With r2SCAN+D3(BJ), we obtain for rhombohedral Nb2CSe2 [R-3m] a lattice constant a of 3.320 Å, a lattice constant c of 27.23 Å, a density of 6.819 g/cm³ and a mean distance to the nearest neighbour of 2.391 Å. Calculations on Pb4S2SeTe [P4mm] with DFT-HSE06 yield a lattice constant a of 4.360 Å, a lattice constant c of 12.57 Å, a density of 7.639 g/cm³, a mean distance to the nearest neighbour of 2.897 Å, a shortest distance from S to its first shell of neighbours of 2.784 Å and a longest distance from S to its first shell of neighbours of 3.151 Å. Calculations on rhombohedral MgBeZn2S4 [R3m] with DFT-r2SCAN yield a lattice constant a of 3.765 Å, a lattice constant c of 37.19 Å, a density of 3.190 g/cm³ and a mean distance to the nearest neighbour of 2.261 Å. Calculations on hexagonal-diamond germanium (under uniaxial strain of +1% in the [1-100] direction) with DFT-r2SCAN yield a lattice constant a of 4.023 Å, a lattice constant c of 6.593 Å, a density of 5.251 g/cm³, a mean distance to the nearest neighbour of 2.456 Å, a shortest distance from Ge to its first shell of neighbours of 2.456 Å and a longest distance from Ge to its first shell of neighbours of 2.470 Å. As measured, Ge (P63/mmc) has a = 3.986, c = 6.577 Å (nanostructure, synchrotron X-ray diffraction). As measured, unstrained Ge (diamond, Fd-3m) has a density of 5.32 g/cm³ (298 K). Calculations on GaAlN2 [Pmmn] (-2% biaxial strain in the (100) plane) with DFT-r2SCAN yield a lattice constant a of 2.945 Å, a lattice constant b of 4.045 Å, a lattice constant c of 5.738 Å, a density of 6.060 g/cm³, a mean distance to the nearest neighbour of 2.017 Å and a shortest distance from N to its first shell of neighbours of 2.010 Å. Calculations on monoclinic Nb4PdIn [P2/m] with DFT-PBEsol yield a lattice constant a of 3.418 Å, a lattice constant b of 4.379 Å, a lattice constant c of 7.179 Å, a density of 9.432 g/cm³, a mean distance to the nearest neighbour of 2.777 Å and a mean distance from Nb to its 14 nearest neighbours of 3.014 Å. With DFT-r2SCAN, we obtain for CsBrF2 [Pnnm] a lattice constant a of 5.874 Å, a lattice constant b of 7.701 Å, a lattice constant c of 4.917 Å, a density of 3.745 g/cm³, a mean distance to the nearest neighbour of 2.246 Å and a shortest distance from F to its first shell of neighbours of 1.973 Å. With HSE06+D3, we obtain for trigonal AlAsSiSe [P3m1] a lattice constant a of 3.706 Å, a lattice constant c of 8.170 Å, a density of 3.571 g/cm³ and a mean distance to the nearest neighbour of 2.406 Å. With DFT-r2SCAN, we obtain for tetragonal CdHg3Se4 [I-42m] a lattice constant a of 6.170 Å, a lattice constant c of 12.35 Å, a density of 7.279 g/cm³ and a mean distance to the nearest neighbour of 2.665 Å. With DFT-r2SCAN, we obtain for rhombohedral Sn2SeS3 [R-3m] (ε_biax = -2.4% in the (0001) plane) a lattice constant a of 7.344 Å, a lattice constant c of 18.21 Å, a density of 4.832 g/cm³, a mean distance to the nearest neighbour of 2.588 Å, a shortest distance from Sn to its first shell of neighbours of 2.571 Å and a longest distance from Sn to its first shell of neighbours of 2.670 Å. Calculations on tetragonal MgZrRuRh [P4mm] with DFT-r2SCAN yield a lattice constant a of 3.216 Å, a lattice constant c of 6.256 Å, a density of 8.199 g/cm³ and a mean distance to the nearest neighbour of 2.739 Å. With DFT-r2SCAN, we obtain for orthorhombic Sn3Pb2Si3 [Amm2] a lattice constant a of 4.392 Å, a lattice constant b of 8.760 Å, a lattice constant c of 12.64 Å, a density of 5.834 g/cm³, a mean distance to the nearest neighbour of 2.597 Å and a shortest distance from Sn to its first shell of neighbours of 2.642 Å. With DFT-r2SCAN, we obtain for Ca2RhCuGa [Imm2] (at 1 GPa) a lattice constant a of 4.160 Å, a lattice constant b of 8.947 Å, a lattice constant c of 5.431 Å, a density of 5.198 g/cm³, a mean distance to the nearest neighbour of 2.704 Å and a shortest distance from Ca to its first shell of neighbours of 3.030 Å. With DFT-r2SCAN, we obtain for monoclinic TaNbAs4 [Cm] (under uniaxial strain of -3% in the [001] direction) a lattice constant a of 9.358 Å, a lattice constant b of 3.442 Å, a lattice constant c of 7.584 Å, a density of 8.902 g/cm³, a mean distance to the nearest neighbour of 2.590 Å and a shortest distance from Ta to its first shell of neighbours of 2.626 Å. Calculations on CdHgSe2 [Cm] with DFT-r2SCAN yield a lattice constant a of 16.09 Å, a lattice constant b of 4.360 Å, a lattice constant c of 7.531 Å, a density of 6.691 g/cm³, a mean distance to the nearest neighbour of 2.661 Å and a β of the conventional cell of 117.8 °. With DFT-r2SCAN, we obtain for tetragonal SrYGa4 [I-4m2] a lattice constant a of 4.268 Å, a lattice constant c of 15.00 Å, a density of 5.536 g/cm³ and a mean distance to the nearest neighbour of 2.719 Å.